Simulation summary

Within MACE-MPA-0 (machine-learned potential), hexagonal diamond Si in P63/mmc is found to have a volume of 21 Å³ per atom. In experiments on Si (Fd-3m), the volume is 20.02 Å³/atom (diffraction).
GaIn3PSb2As in Pm was studied in PET-OMat-S (machine-learned potential), where its volume equals 30 Å³ per atom.
ScIn5N6 in Cm was studied in PBE, where its volume equals 16 Å³ per atom.
TiNbO4 in Cmmm was studied in PBEsol, where its volume equals 11 Å³ per atom.
Cr2Ti3N5 in C2/m (-0.8% biaxial strain in the (010) plane) was studied in MACE-MPA-0 (machine-learned potential), where its volume equals 9 Å³ per atom.
AuPt in Pm-3m was studied in PBEsol, where its volume equals 16 Å³ per atom.
B2 RhAl in Pm-3m was studied in r2SCAN, where its volume equals 13 Å³ per atom.
ordered Sn0.5Ge0.25Si0.25 in C2/m was studied in PET-OMat-S (machine-learned potential), where its volume equals 29 Å³ per atom.
Within PBEsol, Ag4PdNiSn2 in Pm is found to have a volume of 17 Å³ per atom.
Within PET-MAD-S 1.6 (machine-learned potential), W2NbSi6 in C2/m is found to have a volume of 14 Å³ per atom.
MoZrC2 in R-3m was studied in PBE, where its volume equals 11 Å³ per atom.
Within r2SCAN+D3(BJ), ordered NbWS2.5Te0.5Se in Pm is found to have a volume of 20 Å³ per atom.